Computed values

PBEsol+SOC run on CrNaS₄Ti (space group Cm) finished: largest spin moment on one atom = 2.740 μB, largest orbital moment on one atom, in size = 0.019 μB
HSE06 hybrid DFT run on CsCoS2 (space group Immm), -3.6% uniaxial strain along [001] finished: largest spin moment on one atom = 2.751 μB, energy relative to the unstrained cell = 2.376 meV/atom, uniaxial stress, positive in tension = -0.709 GPa
DFT-LDA run on Hg₃MnSe₄ (space group P4̄2m) finished: largest spin moment on one atom = 3.999 μB
HSE06 hybrid DFT run on HgMn₄STe₄ (space group R3m), cell parameters taken from Mg₄HgSTe₄ finished: largest spin moment on one atom = 4.709 μB
HSE06 hybrid DFT run on Li2AuCoO4 (space group Pm) finished: largest spin moment on one atom = 1.769 μB
PBEsol+U run on BrCl₅Cs₂Pu (space group Cm) finished: largest spin moment on one atom = 4.030 μB
HSE03 run on CrAlH6 (space group R-3) finished: largest spin moment on one atom = 2.415 μB
DFT-LDA run on Br₅CaClV (space group P1) finished: largest spin moment on one atom = 1.101 μB
HSE06 hybrid DFT run on ilmenite-type MnNiO3 (space group R-3), -1% biaxial strain in the (0001) plane finished: largest spin moment on one atom = 2.674 μB, energy relative to the unstrained cell = 2.493 meV/atom, mean in-plane stress, positive in tension = -4.298 GPa [experimental value: unstrained MnNiO3 (R-3): ordered moment = 2.2 μB (for Mn, neutron diffraction)]
DFT (PBEsol) run on F₆FeV (space group Fm3̄m) (remark: not the ground state) finished: largest spin moment on one atom = 3.751 μB
DFT-LDA run on Ag₂FeS₄Sn (space group Fmm2) finished: largest spin moment on one atom = 3.108 μB
vdW-DF-cx run on MnO₃Pb (space group R3̄) finished: largest spin moment on one atom = 2.603 μB
DFT (PBEsol) run on F₆FeLa (space group Fm3̄m), +0.8% isotropic strain within the (110) plane finished: largest spin moment on one atom = 4.062 μB, energy relative to the unstrained cell = 0.893 meV/atom, mean in-plane stress, positive in tension = 0.922 GPa
LC-ωPBE run on Ge₂I₆V (space group C2/m) finished: largest spin moment on one atom = 2.822 μB
PBEsol+U run on cubic double perovskite MnO₆Sr₂W finished: largest spin moment on one atom = 4.112 μB [experimental value: MnO6Sr2W (P21/c): ordered moment = 4.54 μB (for Mn, 2.4 K, neutron powder diffraction)]
r2SCAN meta-GGA run on NaErSe2 (space group R-3m) finished: largest spin moment on one atom = 2.963 μB
rVV10 run on alpha-AuF₆O₂ finished: largest spin moment on one atom = 0.325 μB
r2SCAN meta-GGA run on Cs2CoF6 (space group Fm-3m) (remark: doubtful: the run may have ended in a false, metastable or unconverged electronic or spin state) finished: largest spin moment on one atom = 3.466 μB
DFT (PBEsol) run on CsOsF₆ (cesium hexafluoroosmate(V)) (space group R3̄), under uniaxial strain of +3% in the [11̄00] direction finished: largest spin moment on one atom = 1.588 μB
WC run on Bi₂CeLi₃ (space group P3̄m1), +1.5% (101̄0) biaxial strain, out-of-plane dimension fixed finished: largest spin moment on one atom = 0.969 μB
PBEsol+SOC run on MoO₆TaV₂ (space group R3) (remark: doubtful) finished: largest spin moment on one atom = 2.007 μB, largest orbital moment on one atom, in size = 0.047 μB
r2SCAN meta-GGA run on I₆Pb₂V (space group C2/m) finished: largest spin moment on one atom = 2.667 μB
r²SCAN+rVV10 run on NiPtF6 (space group R-3), +1.5% biaxial strain in the (10-10) plane finished: largest spin moment on one atom = 1.734 μB, energy relative to the unstrained cell = 1.703 meV/atom, mean in-plane stress, positive in tension = 1.590 GPa
r2SCAN meta-GGA run on Cl₆HfMn (space group R3̄) (remark: doubtful: two programs disagree under PBEsol) finished: largest spin moment on one atom = 4.567 μB
DFT-LDA run on Cs2KMoBrF5 (space group I4mm), +3% biaxial strain in the (001) plane, other dimensions held finished: largest spin moment on one atom = 2.520 μB
TM run on Cd₂HgMnS₄ (space group R3m) (remark: not the ground state) finished: largest spin moment on one atom = 4.322 μB
EV93 run on MoSe₂Te₂V (space group P6̄m2) finished: largest spin moment on one atom = 1.040 μB
vdW-DF-cx run on Br₅CrLi₂O (space group Cm) finished: largest spin moment on one atom = 0.992 μB
HSE06 hybrid DFT run on MnGa₂Se₄ (manganese gallium selenide) (space group I4̄), -3.6% (001) biaxial strain, out-of-plane dimension fixed finished: largest spin moment on one atom = 4.496 μB, energy relative to the unstrained cell = 16.98 meV/atom, mean in-plane stress, positive in tension = -3.203 GPa [experimental value: unstrained MnGa2Se4 (I-4): ordered moment = 4.8 μB (for Mn, neutron powder diffraction at 4.2 and 3 K)]
TASK run on Cu₂I₄Mn (space group I4̄2m), cell parameters taken from Cu₂CoI₄ finished: largest spin moment on one atom = 4.496 μB
HSE06 hybrid DFT run on AgTbTe₂ (space group P4̄2₁m), at 1.5 GPa finished: largest spin moment on one atom = 6.027 μB
BLYP+U run on CaFeOS (space group P2₁) finished: largest spin moment on one atom = 3.642 μB